Calculated properties

Crystal	Space group	System	Theory	Remark	Result	observed
IrTaCa	P4/nmm	-	HSE06 hybrid DFT	-	density of states within about 0.2 eV of the Fermi level 0.558 states/eV per atom	-
NaAsF₆	R-3	-	GGA-PBEsol	-	elastic constant C33 25.74 GPa; elastic constant C44 15.57 GPa; Poisson's ratio (Hill average) 0.151; longitudinal speed of sound in a polycrystal 2.566 km/s; transverse speed of sound in a polycrystal 1.645 km/s; elastic Debye temperature 221.9 K	-
Ni₂RhLa₂	Immm	-	PET-OMat-S (machine-learned potential)	-	bulk modulus 88 GPa	-
ordered In₀.₆Al₀.₄As₀.₆Sb₀.₄	R3m	-1.5% isotropic strain within the (10-10) plane	MACE-MPA-0 (machine-learned potential)	-	volume 29.1 Å³ per atom	-
LuMgNO	P4/mmm	-	DFT-LDA	-	lowest optical phonon at the zone centre (negative if imaginary) 153.6 cm⁻¹	-
TlRb₄Br₅	I4	-	HSE12s	-	elastic constant C44 4.20 GPa; highest zone-centre vibration of the computed cell 88.86 cm⁻¹; Poisson's ratio (Hill average) 0.286; longitudinal speed of sound in a polycrystal 2.447 km/s; transverse speed of sound in a polycrystal 1.339 km/s; elastic Debye temperature 128.7 K	-
Hf₄N	Pm-3m	-	PBEsol+SOC	-	volume 17.7 Å³ per atom	-
ZnNaSeH	R-3m	-	r2SCAN+D4	-	lowest optical phonon at the zone centre (negative if imaginary) 52.39 cm⁻¹; mean electronic relative permittivity 4.619; long-wavelength refractive index (mean over directions) 2.149; birefringence (extraordinary less ordinary index) -0.261	-
AuAgLa₂	R-3m	-	WC	-	lowest optical phonon at the zone centre (negative if imaginary) 64.28 cm⁻¹	-
HgRbCsTe	I-4m2	-	r2SCAN meta-GGA	-	lattice constant a 6.239 Å; lattice constant c 8.825 Å; density 5.284 g/cm³; mean distance to the nearest neighbour 3.821 Å; mean distance from Hg to its 8 nearest neighbours 3.821 Å	-
LiInSb	P-3m1	-	GGA-PBEsol	-	volume 27.2 Å³ per atom	-
Sn₃NiBa	I4mm	+1% isotropic strain within the (001) plane	r2SCAN+SOC	-	volume 25.9 Å³ per atom	-
chalcopyrite CdSiAs₂	-	-1% isotropic strain within the (100) plane	HSE06 hybrid DFT	-	volume 23.7 Å³ per atom	-
CsAuCaTe2	Cmme	-	SevenNet-0 (machine-learned potential)	-	formation energy -1.06 eV per atom	-
MoV₂O₈	Cmm2	uniaxial [010] strain of -2.25%, laterally clamped	LAK	-	calculated band gap 1.44 eV	-
Cd₂Cu₂Ba₂S₅	C2/m	+2% uniaxial deformation along [001]	r2SCAN meta-GGA	-	static dielectric constant 14.8	-
MnCd₃Se₄	R3m	-	HSE12s	not the ground state	bulk modulus 51 GPa	-
VSbO₅	C2/c	-	LDA+U	-	calculated smallest direct gap 1.996 eV	-
Sn₂NiCo	P-3m1	-	GGA-PBEsol	-	volume 16.6 Å³ per atom	-
SnCuLaS₃	P2₁/m	+1% isotropic strain within the (001) plane	r2SCANh	-	calculated smallest direct gap 2.356 eV	-
ordered Ga₀.₆Al₀.₄As₀.₈Sb₀.₂	Imm2	-	r2SCAN meta-GGA	-	lattice constant a 4.081 Å; lattice constant b 4.082 Å; lattice constant c 28.82 Å; density 4.736 g/cm³; mean distance to the nearest neighbour 2.484 Å	-
NiSi₂	I4/mcm	at the lattice parameters of NiAl₂	GGA-PBEsol	doubtful	Drude plasma energy (along c) 4.953 eV; resistivity times mean free path, ρλ (along c) 12.59 10⁻¹⁶ Ω m²	unstrained NiSi2 (Fm-3m): plasma energy 4.6 eV (Drude fit to optical constants)
ordered ScNiGe₀.₅Si₀.₅	P-6m2	-	mBEEF	doubtful: it includes the strain energy of another functional's geometry	formation energy -0.79 eV per atom	-
Hf2ZrSSe5	Cm	-1% biaxial strain in the (001) plane	HSE06+D3	-	longest distance from Hf to its first shell of neighbours 2.659 Å; strain normal to the (001) plane 0.265 %	-
Ni₅Mn	Cmmm	-	r2SCAN+rVV10	-	density of states within about 0.2 eV of the Fermi level 0.660 states/eV per atom; spin polarisation near the Fermi level -54.31 %; largest spin moment on one atom 3.589 μB	-
Ru3Al2Sn	P-3m1	-	r2SCAN meta-GGA	without LO-TO splitting	highest zone-center phonon frequency 301 cm⁻¹	-
BeZn2STe2	P63mc	+1.5% biaxial strain in the (11-20) plane	HSE12s	-	calculated smallest direct gap 1.375 eV	-
ordered AlAs₀.₅Sb₀.₅	Pmm2	-	PET-MAD-S 1.6 (machine-learned potential)	-	shear modulus (Hill average) 33.29 GPa; Young's modulus (Hill average) 83.78 GPa; Poisson's ratio (Hill average) 0.258; Vickers hardness (empirical estimate) 5.027 GPa; longitudinal speed of sound in a polycrystal 5.061 km/s; transverse speed of sound in a polycrystal 2.889 km/s	-
Ag₇Ni	Fm-3m	-	GGA-PBEsol	without LO-TO splitting	highest zone-center phonon frequency 204 cm⁻¹	-
CuRhTi₄	Cmmm	-	GGA-PBEsol	-	volume 14.9 Å³ per atom	-
MgTiCuZn	F-43m	+1% biaxial strain in the (110) plane	SevenNet-l3i5 (machine-learned potential)	without LO-TO splitting	highest zone-center phonon frequency 267 cm⁻¹	-
CdPb₃SSe₃	Cm	-	optB86b-vdW	doubtful: it includes the strain energy of another functional's geometry	formation energy -0.57 eV per atom	-